## Cd1 Se1 Te1 Zn1 (space group I2_12_12_1, #24), phosphorus substitutional on selenium (site 2 of 2), 1 in every 8 substituted
HSE06 results
calculated largest gap near EF: 1.498 eV
calculated ε(lowest unoccupied) − ε(highest occupied): 0.000 eV

## Mg1 Se5 Te2 Zn6 (space group R3m, #160)
PBEsol results
calculated largest gap near EF: 0.216 eV
calculated ε(lowest unoccupied) − ε(highest occupied): 0.216 eV

## Cd1 Pb2 S3 (space group Immm, #71), neutral vacancy on the lead sublattice, 30-atom supercell
LDA results
calculated largest gap near EF: 0.793 eV
calculated ε(lowest unoccupied) − ε(highest occupied): 0.000 eV

## Ge5 Se3 Sn1 Te3 (space group Cm, #8)
HSE06 results
calculated largest gap near EF: 0.691 eV
calculated ε(lowest unoccupied) − ε(highest occupied): 0.691 eV

## rhombohedral BaTiO3, palladium substitutional on titanium, 1 in every 9 substituted
HSE06 results
calculated largest gap near EF: 3.242 eV
calculated ε(lowest unoccupied) − ε(highest occupied): 3.242 eV
measured: undoped BaTiO3 (tetragonal, P4mm): band gap 3.2 eV (approximate)

## Hf2 S4 Se2 Zr1 (space group P3m1, #156), tellurium substitutional on selenium (next to 3 Hf), 1 in every 8 substituted
HSE06+D3(BJ) results
calculated largest gap near EF: 0.689 eV
calculated ε(lowest unoccupied) − ε(highest occupied): 0.689 eV

## K2 Li2 Te4 Zr1 (space group C2, #5), antimony substitutional on zirconium, 1 in every 4 substituted
vdW-DF2 results
calculated largest gap near EF: 1.177 eV
calculated ε(lowest unoccupied) − ε(highest occupied): 0.072 eV

## Bi1 Hf2 Na1 O6 (space group Imm2, #44), neutral vacancy on the oxygen sublattice (site 1 of 3), 30-atom supercell
HSE06 results
calculated largest gap near EF: 1.869 eV
calculated ε(lowest unoccupied) − ε(highest occupied): 0.000 eV

## Ga1 Se1 (space group P-6m2, #187), platinum substitutional on selenium (site 2 of 2), doped with 6.25% platinum
MN15 results
calculated largest gap near EF: 2.400 eV
calculated ε(lowest unoccupied) − ε(highest occupied): 2.400 eV
measured: undoped Ga1 Se1 (P-6m2): band gap 2.0 eV (300 K)

## CoC6N6H3 (space group P-31m), neutral H vacancy, 32-atom cell
r²SCAN results
calculated largest gap near EF: 4.110 eV
calculated ε(lowest unoccupied) − ε(highest occupied): 0.055 eV

## Mg2 O4 Si1 (space group Cmc2_1, #36), gold substitutional on silicon, 1 in every 10 substituted
r²SCAN results
remark: doubtful: the cell isn't fully relaxed
calculated largest gap near EF: 2.895 eV
calculated ε(lowest unoccupied) − ε(highest occupied): 1.000 eV
measured: undoped Mg2 O4 Si1 (forsterite, Pnma): band gap 8.4 eV (single crystal)

## Ca1 Cl3 Li1 (space group R3c, #161), neutral lithium antisite on the calcium site, 40-atom supercell
DSH results
calculated largest gap near EF: 7.545 eV
cell spin magnetic moment: 1 μ_B
largest on-site spin moment: 0.159 μ_B